DFT results

PBE gives tetragonal PbTiO3 in P4mm, #99 (+1% biaxial strain in the (001) plane) a volume per atom of 14.0 Å^3/atom. Experiment gives unstrained PbTiO3 (P4mm) a volume of 12.63 Å³/atom (diffraction).
PBEsol gives ordered W0.5Mo0.5N in P3m1, #156 (+1.5% uniaxial strain along [0001]) a volume per atom of 11.6 Å^3/atom.
non-SCC DFTB (tight binding) predicts that alpha-cristobalite SiO2 in P4_12_12, #92 (+2.4% biaxial strain in the (001) plane) has a volume per atom of 14.3 Å^3/atom. In experiments on unstrained SiO2 (P41212), the volume is 14.27 Å³/atom (diffraction).
SevenNet-l3i5 (machine-learned potential) gives MgS2 in R-3m, #166 a volume per atom of 21.0 Å^3/atom.
PBE predicts that LiGaO2 in Pna21 (-1% biaxial strain in the (010) plane) has a volume per atom of 11.1 Å^3/atom. Experimentally, unstrained LiGaO2 (Pna21) has a volume of 10.75 Å³/atom (diffraction).
PBEsol gives RuPd2NiGe2 in P-4m2, #115 (-0.5% biaxial strain in the (001) plane) a volume per atom of 14.1 Å^3/atom.
PBE gives ordered Hf0.25Ti0.75O2 in Cmmm, #65 (+1% uniaxial strain along [100]) a volume per atom of 11.3 Å^3/atom.
PBE predicts that BaAl2ZrO6 in R32, #155 (at 4 GPa) has a volume per atom of 10.9 Å^3/atom.